Q: What does r²SCAN give for Pb7 Sn3 (space group C2/m)?
A: The cell volume per atom is 30.1 A^3/atom.

Task: estimate the HSE result for ThCr2Si2-type SrCo₂Si₂ (-1% (001) biaxial strain).
Answer: cell volume per atom 16.2 A^3/atom

Task: estimate the r²SCAN result for Al1 As2 In3 N2 (space group Cm).
Answer: cell volume per atom 21.5 A^3/atom

Task: estimate the PET-MAD-S 1.6+D3(BJ) (machine-learned potential) result for Zn2SeTe (space group P3m1) (at 1 GPa).
Answer: cell volume per atom 24.7 A^3/atom

Q: What does PET-OMat-S (machine-learned potential) give for Ag1 Au1 Ba2 Sb2 (space group P-6m2)?
A: The cell volume per atom is 32.3 A^3/atom.

Task: estimate the EAM (force field) result for Ag3 Ti1 (space group P6₃/mmc) (-1% (0001) biaxial strain).
Answer: cell volume per atom 17.2 A^3/atom

Task: estimate the Tersoff (force field) result for 4H-Ge (space group P6₃/mmc) (under uniaxial strain of -1.6% in the [11-20] direction).
Answer: cell volume per atom 22.4 A^3/atom
When unstrained Ge (Fd-3m) is measured, the volume is 22.64 Å³/atom (298 K, diffraction).

Q: What does PET-OMat-S (machine-learned potential) give for Al5 In1 N4 Sb2 (space group R3)?
A: The cell volume per atom is 18.1 A^3/atom.